Computed values

DFT-PBEsol predicts that BaCaW2O8 [I-4, #82] has a theoretical band gap of 4.2 eV.
When SnTe (Fm-3m) is measured, the band gap is 0.3 eV (NaCl type). revTPSS gives rock-salt tin(II) telluride a theoretical band gap of 0.0 eV.
revTPSS gives BSbO4 [P6422, #181] a theoretical band gap of 2.2 eV.
DFT-PBE gives CoNi2Cu [C2/m, #12] (+2% biaxial strain in the (001) plane, other dimensions held) a theoretical band gap of 0.0 eV.
LAK predicts that SbF4I [P4/nmm, #129] (remark: doubtful: so small a gap may close between the k-points) has a theoretical band gap of 0.0 eV.
DFT-PBE gives Mo6PbS8 Chevrel phase a theoretical band gap of 0.0 eV.
MS2 gives Sn2SSe [Pmm2] (on the lattice of Pb2SSe) a theoretical band gap of 0.0 eV.
DFT-PBE predicts that ordered Ge0.5Si0.5O2 [Cmmm, #65] (+1.6% uniaxial strain along [100]) has a theoretical band gap of 3.0 eV.
In experiments on unstrained InSe (rhombohedral, R3m), the band gap is 1.32 eV (indirect). PBE+D3 gives γ-InSe [R3m] (-2% uniaxial strain along [11-20]) a theoretical band gap of 0.3 eV.
As measured, Ca2Nb2O7 (phase not stated) has a band gap of 4.3 eV (powder). HSE06@PBE predicts that Ca2Nb2O7 [Cmc21] has a theoretical band gap of 4.9 eV.
rev-vdW-DF2 predicts that LaLuTa2O8 [C2, #5] has a theoretical band gap of 4.0 eV.
Experimentally, SiO2 (P3221) has a band gap of 8.9 eV (α-quartz). hybrid DFT (HSE06) predicts that alpha-quartz silica [P3221, #154] has a theoretical band gap of 7.5 eV.
GW (G0W0@PBE) predicts that smithsonite (ZnCO3) [R-3c] (+1.5% biaxial strain in the (0001) plane) has a theoretical band gap of 6.1 eV.
PW91 gives HgSnS2 [P4/mmm, #123] a theoretical band gap of 0.0 eV.
PBE0 predicts that ordered Sn0.25Si0.75C [P3m1, #156] (+1.5% biaxial strain in the (0001) plane) has a theoretical band gap of 2.8 eV.
rev-vdW-DF2 predicts that Sn3SO6 [Cmcm] has a theoretical band gap of 2.5 eV.
In the lab, MgTe (F-43m) at ambient pressure shows a band gap of 3.5 eV (quoted in the Experimental column of Table 1). r²SCAN0 gives zinc-blende magnesium telluride (at 3 GPa) a theoretical band gap of 4.4 eV.
DFT-PBEsol gives BaPbS2 [R-3m] a theoretical band gap of 1.7 eV.
WC gives a 2D sheet of gallium nitride (GaN) a theoretical band gap of 2.4 eV.
DFT (r2SCAN) gives Pb3ZrSn2O9 [Pmm2] a theoretical band gap of 2.5 eV.
HSE06@PBE gives LiAgTa2O6 [R3, #146] a theoretical band gap of 4.3 eV.
PBEsol0 gives Sn2GeSi [P3m1] (at 4.5 GPa) a theoretical band gap of 1.0 eV.
DFT (LDA) predicts that Sn3S5Se [P3m1, #156] (+0.75% biaxial strain in the (0001) plane) has a theoretical band gap of 0.8 eV.
Measurements on unstrained NiS (hexagonal NiAs-type, low-temperature phase, P63/mmc) find a band gap of 0.15 eV (single crystal, optical reflectivity). DFT (r2SCAN) predicts that alpha-nickel(II) sulfide (-1.2% biaxial strain in the (11-20) plane) has a theoretical band gap of 0.0 eV.